First-principles data

a learned potential, harmonic, on a structure that the potential relaxed and DFT didn't run on YScO3 (Pnma) finished: lowest zone-center optical phonon frequency (MLIP, imaginary shown as negative) = 96 cm-1, highest Γ-point phonon frequency without LO-TO splitting (machine-learning potential) = 681 cm-1, phonon ω_min over cell-doubling q (ML potential, < 0 if imaginary) = 48 cm-1, MLIP minimum phonon frequency ω_min (negative if imaginary, otherwise 0) = 0 cm-1, highest phonon frequency from a machine-learned interatomic potential = 776 cm-1, first moment of the normalised phonon DOS from a machine-learned potential = 352 cm-1
DFT-PBE run on La₃RhTe₄ (R3m) finished: total magnetic moment per atom = 0.00 Bohr magnetons per atom
BEEF-vdW run on anti-Ruddlesden-Popper Ca4Sb2O (I4/mmm) finished: total magnetic moment per atom = 0.00 Bohr magnetons per atom
r2SCAN+U run on RbNiO₂ (C2/m) finished: density ρ = 5.65 g/cm³, energy relative to competing phases = 148 meV atom⁻¹
DFT-HSE06 run on minrecordite CaZn(CO₃)₂ finished: calculated energy gap = 6.13 eV
DFT-r2SCAN run on Li₂Te (dilithium telluride) (Pnma) finished: atomic volume = 21.5 Å^3/atom; vs measured: Li2Te (Fm-3m): volume = 22.93 Å³/atom (diffraction)
DFT-r2SCAN run on CsTl₄F₅ (P1̄) finished: total magnetic moment per atom = 0.00 Bohr magnetons per atom
r2SCAN+U run on Fe₃(PO₄)₂ (ferrous orthophosphate) (P2₁/c) finished: formation enthalpy = -2.12 eV atom⁻¹
r2SCAN+U run on CoFeVO₅ (C2/m) finished: density ρ = 3.94 g/cm³, energy relative to competing phases = 38 meV atom⁻¹
DFT-r2SCAN run on MnCr₂S₄ (manganese thiochromite) (P6₃mc) finished: total magnetic moment per atom = 0.86 Bohr magnetons per atom; vs measured: MnCr2S4 (Fd-3m): saturation moment per atom = 0.1857 μB (powder, 4.2 K, magnetisation)
r2SCAN+rVV10 run on RbSb₂ (C2/m) finished: atomic volume = 37.3 Å^3/atom
r2SCAN with spin-orbit coupling run on Cs2PtI4Cl2 (I4/mmm) finished: spin splitting at the top of the valence band with the r2SCAN meta-GGA = 0.000 meV, r2SCAN-calculated Rashba SOC parameter α of the VB edge = 0.00 eV Å, r2SCAN spin splitting at the conduction band minimum = 0.000 meV, Rashba parameter at the conduction band minimum (r2SCAN) = 0.00 eV Å, valley splitting at the valence band maximum (r2SCAN) = 0.000 meV